Within HSE06, MnWO4 (P2/c) (spins alternating (100) planes) is found to have a calculated band gap of 2.62 eV.
Within r2SCAN, AlP (P-6m2) is found to have an electronic density of states near the Fermi level (within about 0.2 eV) of 0.269 states/eV per atom, a mean Fermi speed of 12.30 10⁵ m/s and an energy relative to wurtzite of 606.8 meV atom⁻¹.
Within LDA, hcp Cu (P63/mmc) (+3% biaxial strain in the (11-20) plane) is found to have an electronic density of states near the Fermi level (within about 0.2 eV) of 0.312 states/eV per atom, a mean Fermi speed of 10.08 10⁵ m/s, a strain energy of 17.60 meV atom⁻¹ and an average in-plane stress (tensile positive) of 8.447 GPa.
Pb2ZrTiO6 (P4/mmm) (started as P4/mmm) was studied in AM05, where its hole effective mass mh* harmonically averaged over directions equals 0.440 m_e.
Within PBE, 1T-PtSe2 (+1% biaxial strain in the (0001) plane) is found to have an electronic density of states near the Fermi level (within about 0.2 eV) of 0.232 states/eV per atom and a mean Fermi speed of 4.829 10⁵ m/s.
Cs2AgYCl6 (P4/mmm) was studied in HSE06, where its calculated band gap equals 1.65 eV.
delta-AuSn (P63/mmc) was studied in PBEsol, where its average volume per atom equals 22.5 A^3/atom. As measured, AuSn (P63/mmc) has a volume of 22.35 Å³/atom (diffraction).
A 2D sheet of WHfS3Se (on the lattice of WMoS3Se) was studied in HSE06 (remark: doubtful: this k-mesh is coarse for a metal), where its workfunction equals 6.13 eV.